NaHf2N3 (#71) by DFT-r2SCAN -> heat of formation -1.62 eV per atom
Sr4Bi2O (#139), no spin by DFT-r2SCAN -> heat of formation -1.71 eV per atom
KAuSe (Cmcm) by HSE06+D3 -> heat of formation -0.77 eV per atom
Ba3Al2P4 (#15) by DFT-r2SCAN -> heat of formation -1.18 eV per atom
VWC2 (#194) by DFT-r2SCAN -> heat of formation -0.24 eV per atom
LiAgO2 (#12) by DFT-r2SCAN -> heat of formation -0.84 eV per atom
LaNi2Sn2 (#139), no spin by DFT-r2SCAN -> heat of formation -0.54 eV per atom
ZrWN3 (Cmcm) by DFT-r2SCAN -> heat of formation -1.11 eV per atom
ErAlO3 (Pnma) by DFT-PBE -> heat of formation -3.32 eV per atom
KLaGeSe4 (#4) by DFT-PBE -> heat of formation -1.20 eV per atom
LiFeNi2 (Fm-3m) by DFT-r2SCAN -> heat of formation -0.03 eV per atom
LaCoO3 (lanthanum cobaltite) (#62) by DFT-r2SCAN -> heat of formation -2.54 eV per atom; vs experiment: LaCoO3 (R-3c): formation enthalpy = -1232 kJ/mol (powder, 298.15 K, acid solution calorimetry)